Computed values

r2SCAN run on TaHf2W3 (P4/mmm), on the lattice of TaNb2W3 (remark: without LO-TO splitting) finished: highest Γ-point phonon frequency = 190 cm⁻¹
PBEsol run on Mo2CrK3O6 (C2/m, monoclinic) (remark: not the ground state) finished: mean atomic volume = 12 Å³ per atom
r²SCAN+D4 run on InHOSe (P21/m) (remark: doubtful: it includes the strain energy of another functional's geometry) finished: enthalpy of formation = -1.1 eV per atom
PBEsol run on AuNa4IBrCl (P2/m, monoclinic) (remark: doubtful) finished: hole effective mass mh* harmonically averaged over directions = 0.722 m_e
r2SCAN run on BaS3 (C2/m) finished: mass density = 3.887 g cm⁻³, average nearest-neighbor distance = 2.606 Å, length of lattice vector a = 9.778 Å, unit cell dimension b = 4.705 Å, unit cell dimension c = 4.405 Å, β angle of the conventional unit cell = 100.1 deg [measured: BaS3 (P-421m): density 3.94 g/cm³ (single crystal, X-ray density, X-ray diffraction)]
WC run on Mg3ZnTe4 (P-43m), +4.5% biaxial strain in the (111) plane finished: mean atomic volume = 34 Å³ per atom
r2SCAN run on rock-salt aluminum antimonide (Fm-3m, cubic) finished: mean atomic volume = 23 Å³ per atom [measured: AlSb (F-43m): volume 28.86 Å³/atom (diffraction)]
LDA run on chromium dioxide (CrO2) (R3m, rhombohedral) finished: mean atomic volume = 9 Å³ per atom [measured: CrO2 (P42/mnm): volume 9.50 Å³/atom (diffraction)]
HISS run on PtIrW2 (Cmmm, orthorhombic) (remark: doubtful) finished: avg. Fermi velocity vF = 6.321 10⁵ m/s
r2SCAN run on copper (Cu) (Fm-3m, cubic) finished: DOS within ~0.2 eV of EF = 0.283 states/eV per atom, avg. Fermi velocity vF = 11.51 10⁵ m/s, GH = 56.88 GPa, E_VRH = 152.7 GPa, elastic modulus C11 = 199.5 GPa, elastic modulus C12 = 142.3 GPa [measured: shear modulus 46 GPa (298 K, annealed), Young's modulus 117 GPa (bulk material), C11 168 GPa (fcc, single crystal, 298 K), C12 122 GPa (cubic, 298 K)]
rev-vdW-DF2 run on RhRbTe2 (R3m, rhombohedral) finished: mean atomic volume = 29 Å³ per atom
r2SCAN run on Ta3MoCo2 (Fmm2) finished: DOS within ~0.2 eV of EF = 0.827 states/eV per atom, direction-averaged Drude plasma frequency = 3.193 eV, orientation-averaged ρλ product = 14.11 10⁻¹⁶ Ω m²
r2SCAN run on ordered YSc0.5In0.5N2 (Cmmm, orthorhombic) finished: length of lattice vector a = 6.701 Å, unit cell dimension b = 9.528 Å, unit cell dimension c = 3.373 Å, mass density = 6.071 g cm⁻³, average nearest-neighbor distance = 2.336 Å, shortest Y–X distance (X in the first shell) = 2.379 Å
SevenNet-0 (machine-learned potential) run on PtMo2HfS8 (C2/m, monoclinic) finished: GH = 15.68 GPa, E_VRH = 41.73 GPa, polycrystalline Poisson's ratio ν (Hill average) = 0.330, vL (polycrystal) = 3.266 km/s, transverse acoustic velocity vT in polycrystalline form = 1.644 km/s, Debye temperature from elastic constants = 203.6 K
MACE-MPA-0 (machine-learned potential) run on Au2Pt3 (R-3m, rhombohedral), shear strain of +1.5% between the [11-20] and [0001] directions finished: lowest optical phonon frequency at Γ (imaginary shown as negative) = 31.28 cm⁻¹
r2SCAN run on In4ZnN4S (R3m, rhombohedral) finished: lowest optical phonon frequency at Γ (imaginary shown as negative) = 43.36 cm⁻¹
r²SCAN+D3(BJ) run on Fr2Li2Hg2TeSe3 (C2) finished: hole effective mass mh* harmonically averaged over directions = 0.476 m_e
PBEsol run on AlScSr2O6 (Fm-3m, cubic) finished: mean atomic volume = 12 Å³ per atom
HSE06 run on La5YMo2O12 (P1) (remark: not the ground state) finished: theoretical band gap = 2.5 eV
LDA run on sodium azide (NaN3) (I4/mcm, tetragonal) finished: conduction-band effective mass = 0.93 m_e
PBEsol run on GaCoRuHf (F-43m, cubic) finished: lowest optical phonon frequency at Γ (imaginary shown as negative) = 182.9 cm⁻¹
MS2 run on ordered Cs0.5Rb0.5NaS (P4mm, tetragonal) finished: conduction-band effective mass = 0.31 m_e
MACE-MPA-0 (machine-learned potential) run on LiLaPbSeTe2 (Cmcm, orthorhombic) finished: mean atomic volume = 31 Å³ per atom
r2SCAN run on Cs6B2S5O (Pm) finished: mean atomic volume = 49 Å³ per atom
HSE06 run on Ga3AlPAs3 (R3m), +2.4% biaxial strain in the (11-20) plane finished: lowest optical phonon frequency at Γ (imaginary shown as negative) = 54.64 cm⁻¹
r2SCAN run on TiZr5N6 (P-3m1, trigonal) finished: enthalpy of formation = -1.9 eV per atom
r2SCAN run on Cu2SiS2Te (Imm2, orthorhombic) finished: distance from sulfur to the furthest atom in its first coordination sphere = 2.308 Å
LAK run on Ni2CuMo (I4/mmm, tetragonal) finished: DOS within ~0.2 eV of EF = 1.198 states/eV per atom, avg. Fermi velocity vF = 1.843 10⁵ m/s
HSE06+D3(BJ) run on arsenic triselenide (As2Se3) (C2/m, monoclinic), +3% [100] uniaxial strain finished: lowest optical phonon frequency at Γ (imaginary shown as negative) = 52.67 cm⁻¹
PBEsol run on ZrTa2Si3C6 (P3m1, trigonal) (remark: without LO-TO splitting) finished: highest Γ-point phonon frequency = 758 cm⁻¹
optB88-vdW run on Hf2VS3Se3 (P3m1, trigonal), in the VPt2S3Se3 lattice finished: net magnetization = 0.1 μB per atom
HSE06 run on Ti2ScN2 (Immm, orthorhombic) finished: theoretical band gap = 0.0 eV